r²SCAN+D3(BJ)-ATM predicts that a CaIrO4(010) slab in No. 14 (film 7.7 angstroms in thickness) has a conduction band minimum below the vacuum level of 5.2 eV.
TASK predicts that the (100) surface of CsCdInP2 in C2/m (20.5 Å film) has a conduction band minimum below the vacuum level of 1.8 eV.
r²SCAN predicts that a 2D form of GeI2La2 has a conduction band minimum below the vacuum level of 4.4 eV.
LDA gives a CdHg3Se5Zn(100) slab in No. 44 (film 8.5 angstroms in thickness) a conduction band minimum below the vacuum level of 4.7 eV.
HSE06@PBE gives the (11-20) surface of Li2S in P63/mmc (5.8 Å film) a conduction band minimum below the vacuum level of 1.8 eV.
HSEsol predicts that a La2O2Pd(101) slab in No. 139 (film 11.3 angstroms in thickness) has a conduction band minimum below the vacuum level of 2.0 eV.
HSE06 gives a CdGeNa2O4(100) slab in No. 82 (film 5.1 angstroms in thickness) a conduction band minimum below the vacuum level of 2.6 eV.
GGA-PBEsol gives an AuCl2K(11-20) slab in No. 194 (film 12.4 angstroms in thickness) a conduction band minimum below the vacuum level of 2.5 eV.
r²SCAN gives the (010) surface of GaAl2B2N5 in Imm2 (7.1 Å film) a conduction band minimum below the vacuum level of 2.1 eV.
r²SCAN gives a double perovskite Ca2FeO6Os(010) slab in No. 14 (film 8.3 angstroms in thickness) (remark: doubtful: the run may have ended in a false, metastable or unconverged electronic or spin state) a conduction band minimum below the vacuum level of 4.8 eV.
r²SCAN+D3(BJ) gives a sheet of ZnS2C2O6F6 in R-3 (1 layer) a conduction band minimum below the vacuum level of 1.3 eV.
r²SCAN gives a Cd4HgSeTe4(100) slab in No. 44 (film 4.5 angstroms in thickness) a conduction band minimum below the vacuum level of 3.5 eV.
GGA-PBEsol gives a (001)-cut slab of titanium(IV) oxide (approximately 7 Å thick) a conduction band minimum below the vacuum level of 4.2 eV.
HISS predicts that the (110) surface of MgZn2Te3 in C2221 (11.8 Å film) has a conduction band minimum below the vacuum level of 3.3 eV.
vdW-DF-cx gives a 2D form of Cl6Cu2Sn in No. 148 (number of layers: 2) a conduction band minimum below the vacuum level of 5.5 eV.
sX-LDA predicts that the (010) surface of BeHgZnTe3 in Imm2 (4.3 Å film) has a conduction band minimum below the vacuum level of 3.5 eV.
LDA gives a burnt lime(10-10) slab in No. 194 (film 10.3 angstroms in thickness) a conduction band minimum below the vacuum level of 1.7 eV. When CaO (Fm-3m) is measured, the electron affinity is 0.8 eV (approximate).
HISS predicts that a PS3Tl(110) slab in No. 71 (film 5.1 angstroms in thickness) has a conduction band minimum below the vacuum level of 3.2 eV.
HISS gives a 2D form of plumboselite (O5Pb3Se) (number of layers: 2) a conduction band minimum below the vacuum level of 2.0 eV.
GGA-PBEsol gives the (010) surface of LiAlSe2 in Pna21 (4.1 Å film) a conduction band minimum below the vacuum level of 3.3 eV.
EV93 predicts that a Cd4MgS5(11-20) slab in No. 160 (film 4.1 angstroms in thickness) has a conduction band minimum below the vacuum level of 3.2 eV.
LDA predicts that a BaCaOSb2Sr2(100) slab in No. 107 (film 4.9 angstroms in thickness) has a conduction band minimum below the vacuum level of 0.8 eV.
HSE06 predicts that a CuRbTe3(001) slab in No. 15 (film 3.8 angstroms in thickness) has a conduction band minimum below the vacuum level of 3.8 eV.
HSE06 predicts that the (110) surface of ScInZnSe3 in Cmcm (3.7 Å film) has a conduction band minimum below the vacuum level of 3.2 eV.
r²SCAN+rVV10 gives a CaRb2Se4Zn2(010) slab in No. 12 (film 4.1 angstroms in thickness) a conduction band minimum below the vacuum level of 1.9 eV.
r²SCAN gives a 2D form of AlBiSe in No. 11 (number of layers: 2) a conduction band minimum below the vacuum level of 3.4 eV.
HSE06+D3(BJ) gives a sheet of HfTiSnS6 in R3 (1 layer) (remark: doubtful) a conduction band minimum below the vacuum level of 5.8 eV.
HSE06 gives a (100)-cut slab of AgGaS4Zn2 (thickness ≈ 11 Å, indexed as {110} in the underlying tetragonal cell, O substituted for the outermost S) a conduction band minimum below the vacuum level of 4.3 eV.
HSE06 gives a C4Hf2SiTi(11-20) slab in No. 156 (film 6.8 angstroms in thickness) a conduction band minimum below the vacuum level of 2.5 eV.
HSE06+D3 predicts that a 2D form of MoSSe3W in No. 26 (number of layers: 3) (remark: doubtful) has a conduction band minimum below the vacuum level of 4.3 eV.
MS2 gives a 2D form of α-germanium(II) sulfide (number of layers: 2) a conduction band minimum below the vacuum level of 3.5 eV. Experimentally, GeS (Pnma) has an electron affinity of 4.11 eV (photoemission ionisation energy minus band gap).
r²SCAN predicts that a Cd3STe2(100) slab in No. 44 (film 11.1 angstroms in thickness) has a conduction band minimum below the vacuum level of 3.9 eV.